crystal, symmetry, case, functional, remark, atomic volume [Å³ per atom], observed
ordered Cd0.25Zn0.75Te, #156, -, SevenNet-l3i5+D3(BJ) (machine-learned potential), -, 29.9, -
CuSbF4, #166, -, r²SCAN, -, 13.4, -
HfTiVN3, #156, +1.6% biaxial strain in the (11-20) plane, r²SCAN, doubtful, 10.2, -
ordered ReS1.5Te0.5, #44, -, PBE+D3(BJ), -, 19.2, -
wurtzite AlN, #186, -, PBE, -, 10.7, volume 10.43 Å³/atom (diffraction)
Al2Se3, #164, -, LDA, -, 21.1, Al2Se3 (Cc): volume 24.63 Å³/atom (diffraction)
ordered HfS1.25Se0.75, #8, at 4 GPa, PBE+D3(BJ), -, 21.1, -
TiV2NbO8, #6, +3% uniaxial strain along [001], PBEsol, -, 16.5, -
Ge2Bi2Te5, Cm, +1% biaxial strain in the (100) plane, PBEsol, -, 33.1, -
Pb2AlNbO6, #38, -, PBEsol, -, 12.1, -
NaYGe2O6, #123, at 4 GPa, PBEsol, -, 10.3, -
MgSnO2, #99, -, PET-OMat-S+D3(BJ) (machine-learned potential), -, 16.6, -